tetragonal AgSc2AsSe2 [I-4m2, #119] by vdW-DF-C09 → E_form -0.9 eV per atom
SrZnO2 [R-3m] by rigid-ion Morse (force field) (remark: doubtful: it relaxed to a cell whose proportions differ from the given one's by over 8%) → C11 54.09 GPa, C12 22.19 GPa, C13 34.88 GPa, C33 205.2 GPa, C44 -36.30 GPa
tetragonal TiNi [P4/nmm, #129] by AM05 → density of states within about 0.2 eV of the Fermi energy 1.218 states/eV per atom, average Fermi velocity 1.960 10⁵ m/s
tetragonal Cs2MoF5 [P4/mmm, #123], (001) biaxial strain, ε = -1.5% by GGA-PBEsol (remark: not the ground state) → magnetization M 0.4 μB/atom
tetragonal LiY2AuO2Te2 [P-4m2, #115], +2.4% [100] uniaxial strain by HSE → average volume per atom 20 Å³/atom
trigonal CsCaLaCl6 [P312, #149] by HSE → theoretical minimum vertical band gap 6.896 eV
tetragonal NiAu4Ag [P4/mmm, #123] by DFT-LDA → theoretical band-gap energy 0.0 eV
rhombohedral Ba3Zn3SbAs2H3 [R3, #146] by HSEsol → theoretical minimum vertical band gap 2.067 eV, hole effective mass mh* harmonically averaged over directions 0.249 m_e, Hill shear modulus 37.58 GPa, E_VRH 90.81 GPa, C11 123.3 GPa, C12 31.82 GPa
monoclinic Cs2PbBr4 [C2/m, #12], (010) biaxial strain, ε = +1% by r2SCAN+rVV10 → average volume per atom 39 Å³/atom
NiTeSe4 [P-1], on the lattice of PtTeSe4 by r2SCAN+rVV10 → density of states within about 0.2 eV of the Fermi energy 0.502 states/eV per atom
rhombohedral In2PSb [R3m, #160] by MACE-MPA-0+D3(BJ) (machine-learned potential) (remark: without LO-TO splitting) → top zone-centre optical mode 319 cm^-1
hexagonal CaZnGe [P63/mmc, #194], lattice fixed to that of CaZnSi by HSEsol → density of states within about 0.2 eV of the Fermi energy 0.156 states/eV per atom
rhombohedral Ag4CaBi2 [R-3m, #166] by r²SCAN → E_form -0.2 eV per atom
orthorhombic Y2AlSi2 [Immm, #71], (001) biaxial strain, ε = +1% by GGA-PBEsol (remark: without LO-TO splitting) → top zone-centre optical mode 361 cm^-1
tetragonal DyTi2Co2 [I4/mmm, #139], -1.5% [100] uniaxial strain by r²SCAN → theoretical band-gap energy 0.0 eV
orthorhombic Zn2GeO4 [Imma, #74], lattice fixed to that of Zn2ZrO4 by HISS → theoretical band-gap energy 3.7 eV [expt.: unstrained Zn2GeO4 (R-3): band gap 4.68 eV]
rhombohedral CaLaTeSe [R3m, #160] by r²SCAN → crystallographic density Dx 5.314 g/cm3, ⟨dNN⟩ 3.051 angstrom, lattice parameter a 4.365 angstrom, c 21.90 angstrom, ⟨d⟩ from the La site to its 6 NNs 3.161 angstrom
hexagonal SrAlGa4 [P6/mmm, #191] by GGA-PBEsol → resistivity ρ at 300 K 18 micro-ohm cm
tetragonal CaNiRuGe2 [I-4m2, #119] by DFT-LDA → density of states within about 0.2 eV of the Fermi energy 0.376 states/eV per atom
Sc3Sb [Pm-3n] by HSE → E_form -0.5 eV per atom
monoclinic Cd6SSe2Te3 [Pm, #6] by HISS → conduction-band effective mass 0.13 m_e
trigonal In2NP [P3m1, #156], (0001) biaxial strain, ε = -1.5% by GGA-PBEsol → lowest zone-centre optic mode frequency (negative when imaginary) 37.80 cm^-1
HfNbV4 [F-43m] by r²SCAN (remark: without LO-TO splitting) → top zone-centre optical mode 295 cm^-1
rhombohedral Cs3InCl6 [R-3, #148] by GGA-PBEsol → mean high-frequency relative permittivity 2.705, n_avg (long-wavelength limit, mean over directions) 1.645, Δn (ne − no) 0.000
cubic ZrFe4Au [F-43m, #216], (001) biaxial strain, ε = -1% by r²SCAN → density of states within about 0.2 eV of the Fermi energy 0.435 states/eV per atom, degree of spin polarisation around EF -19.59 %, largest single-site spin moment (m_max) 2.636 μB, strain energy 2.210 meV per atom, ⟨σ∥⟩ (tension positive) -2.611 GPa
hexagonal Ru3Zn [P-6m2, #187], +2% (10-10) biaxial strain, out-of-plane dimension fixed by HISS → theoretical band-gap energy 0.0 eV
tetragonal Ti2Nb4NiRu5 [I4/mmm, #139] by r²SCAN (remark: doubtful: the cell and its end members may not have kept one structure) → mixing energy relative to TiNb2Ru3 and TiNb2Ni3 in the P4/mmm structure -9.546 meV per atom
monoclinic Cu3In2FeS6 [C2, #5] by GGA-PBEsol (remark: not the ground state) → theoretical band-gap energy 0.0 eV
tetragonal PtGaAgZn [P4mm, #99] by PET-MAD-S 1.6 (machine-learned potential) → average volume per atom 16 Å³/atom
zinc-blende HgTe, (110) biaxial strain, ε = +1% by GGA-PBEsol → lowest zone-centre optic mode frequency (negative when imaginary) 105.0 cm^-1
cubic LaAlF6 [Fm-3m, #225] by r²SCAN → average volume per atom 18 Å³/atom
M'-type YTaO4, (100) biaxial strain, ε = -2% by r²SCAN → average volume per atom 12 Å³/atom [expt.: unstrained YTaO4 (P2/c): volume 12.25 Å³/atom (diffraction)]